Calculated properties

We ran LDA on ordered Si₀.₅Ge₀.₃Sn₀.₂ (space group R3m, #160) (under 4 GPa pressure) and found that its average volume per atom is 22.2 Å³ per atom.

When GaInAsSb (space group P3m1, #156) is calculated with SCAN+rVV10, the average volume per atom is 28.4 Å³ per atom.

When tetragonal rutile tin dioxide (+1% (100) biaxial strain) is calculated with GGA-PBEsol, the average volume per atom is 12.3 Å³ per atom. Experimentally, unstrained SnO2 (P42/mnm) has a volume of 11.92 Å³/atom (diffraction).

When Mo₂TaTiGe₂ (space group P4mm, #99) is calculated with SevenNet-0 (machine-learned potential), the minimum optical phonon frequency ω_min at the Γ point (imaginary modes negative) is 69.76 cm-1.

When CrNb₂ (space group I4/mcm, #140) is calculated with MACE-MPA-0 (machine-learned potential), the bulk elastic modulus is 174 GPa.

We ran PET-OMAD-S (machine-learned potential) on CuYSTe (space group R3̄m, #166) and found that its formation enthalpy is -1.15 eV per atom.

When HgMgTeSe (space group Cm, #8) is calculated with r²SCAN, the average volume per atom is 30.9 Å³ per atom.

When RbCsH₂Po₂ (space group Amm2, #38) is calculated with r²SCAN, the near-Fermi-level density of states (DOS, window half-width ≈ 0.4 eV) is 0.458 states/eV per atom and the energy of mixing ΔE_mix (reference states: RbHPo and CsHPo, both in space group Amm2) is 4.828 meV/atom.

We ran GGA-PBEsol on PbMgSi₂Sb₄ (space group I4̄, #82) and found that its average volume per atom is 30.0 Å³ per atom.

When Mo₃ZrCN₃ (space group P3m1, #156) is calculated with r2SCAN+SOC, the near-Fermi-level density of states (DOS, window half-width ≈ 0.2 eV) is 0.369 states/eV per atom.

We ran rVV10 on V₂MgCl₆ (space group C2/m, #12) (remark: not the ground state; doubtful) and found that its electron effective mass m* is 1.37 m0.

When Li₃Na₃TePo₂ (space group Imm2, #44) (+2.25% strain along the [001] axis, no transverse cell relaxation) is calculated with GGA-PBEsol, the minimum optical phonon frequency ω_min at the Γ point (imaginary modes negative) is 40.72 cm-1, the average high-frequency dielectric constant is 5.215 and the directionally averaged long-wavelength refractive index is 2.284.